YCd3 (Fm-3m): theory against experiment

Lattice constant a
- expt.: 7.412 Å (diffraction)
- calculated, DFT-PBE: 7.195 Å
- calculated, DFT-r2SCAN: 7.131 Å
- calculated, DFT-PBEsol: 7.047 Å

Volume
- expt.: 25.45 Å³/atom (diffraction)
- calculated, DFT-r2SCAN: 22.66 Å³/atom
- calculated, optB88-vdW: 23.44 Å³/atom
- calculated, r2SCAN+rVV10: 22.3 Å³/atom
- calculated, PET-OMat-S (machine-learned potential): 23.28 Å³/atom
- calculated, rev-vdW-DF2: 22.88 Å³/atom
- calculated, DFT-HSE06: 23.02 Å³/atom
- calculated, DFT-PBEsol: 21.87 Å³/atom
- calculated, DFT (LDA): 20.87 Å³/atom
- calculated, PW91: 23.22 Å³/atom
- calculated, HISS: 22.89 Å³/atom
- calculated, DFT-PBE: 23.28 Å³/atom
- calculated, PET-OMAD-S (machine-learned potential): 21.87 Å³/atom
- calculated, WC: 21.79 Å³/atom
- calculated, SevenNet-0 (machine-learned potential): 23.34 Å³/atom